Simulation summary

Pd2 Pt5 Si3 [Cmc2_1] by r²SCAN => theoretical band-gap energy (incl. SOC) 0.00 eV
PtSn5 [I4/mcm] by r²SCAN => theoretical band-gap energy (incl. SOC) 0.00 eV
In8 Rh1 U2 [P4/mmm] by r²SCAN => theoretical band-gap energy (incl. SOC) 0.00 eV [experiment: band gap = 0 eV (a metal, no gap)]
Ag2 Au2 Cu3 [C2/m] by r²SCAN => theoretical band-gap energy (incl. SOC) 0.00 eV
Ga9 Ho3 Pt2 [Immm] by r²SCAN (remark: 4f levels left out) => theoretical band-gap energy (incl. SOC) 0.00 eV
Ni3 Sn1 [P6_3/mmc] by r²SCAN => theoretical band-gap energy (incl. SOC) 0.00 eV [experiment: band gap = 0 eV (a metal, no gap)]
Pd8 Pt1 Sr3 [R-3m] by r²SCAN => theoretical band-gap energy (incl. SOC) 0.00 eV
Cr2 Pd1 Te4 [Fd-3m] by r2SCAN+rVV10 => theoretical band-gap energy (incl. SOC) 0.00 eV
Au1 N4 Sr8 [R-3m] by r2SCAN+rVV10 => theoretical band-gap energy (incl. SOC) 0.00 eV
As2 Ge1 Te3 Y6 [C2/m] by r2SCAN+rVV10 => theoretical band-gap energy (incl. SOC) 0.00 eV
Ir1 Sc3 [Immm] by r²SCAN => theoretical band-gap energy (incl. SOC) 0.00 eV
La2Ce3PuN6 [C2/m] by r²SCAN => theoretical band-gap energy (incl. SOC) 0.00 eV
KBeTiTe3 [P21/m] by r2SCAN+rVV10 => theoretical band-gap energy (incl. SOC) 0.00 eV
AgNi2Te3 [P-3m1] by HSE => theoretical band-gap energy (incl. SOC) 0.00 eV
Ga2 Pd3 Pt2 [C2/m] by r²SCAN => theoretical band-gap energy (incl. SOC) 0.00 eV
I3 La4 Pb2 [P-3m1] by r2SCAN+rVV10 => theoretical band-gap energy (incl. SOC) 0.00 eV
AgOsOCl4 [P-1] by r2SCAN+rVV10 => theoretical band-gap energy (incl. SOC) 0.00 eV
As2 Cu1 Sn1 [Pmn2_1] by HSE => theoretical band-gap energy (incl. SOC) 0.00 eV
Au2 Cu1 Ti1 [Pmmm] by r²SCAN => theoretical band-gap energy (incl. SOC) 0.00 eV
La1 Rb2 S4 Th1 [P2/m] by r2SCAN+rVV10 => theoretical band-gap energy (incl. SOC) 0.00 eV
Nb2 Te4 V1 [C2/m] by r²SCAN => theoretical band-gap energy (incl. SOC) 0.00 eV
C4 Sc3 Ta2 [C2/m] by r²SCAN => theoretical band-gap energy (incl. SOC) 0.00 eV
C4 Ta5 Ti1 [C2/m] by r²SCAN => theoretical band-gap energy (incl. SOC) 0.00 eV
Ag3 La2 Sc1 Sn4 [P-4m2] by r²SCAN => theoretical band-gap energy (incl. SOC) 0.00 eV
LiAuPo [F-43m] by HSE => theoretical band-gap energy (incl. SOC) 0.00 eV
As6 Ca4 Ir7 [Im-3m] by r²SCAN => theoretical band-gap energy (incl. SOC) 0.00 eV
C1 Ir1 Y2 Zn1 [P4/mmm] by r²SCAN => theoretical band-gap energy (incl. SOC) 0.00 eV
Pd6PtBi [P4/mmm] by r²SCAN => theoretical band-gap energy (incl. SOC) 0.00 eV
As1 Bi1 Sc2 [R-3m] by HSE => theoretical band-gap energy (incl. SOC) 0.00 eV
ordered Ag2Te0.5S0.5 [Imma] by HSE => theoretical band-gap energy (incl. SOC) 0.00 eV
Ca2 Ge4 Ir1 Pt3 [P-4m2] by r²SCAN => theoretical band-gap energy (incl. SOC) 0.00 eV
Ga1 La2 Sn2 [C2/m] by r²SCAN => theoretical band-gap energy (incl. SOC) 0.00 eV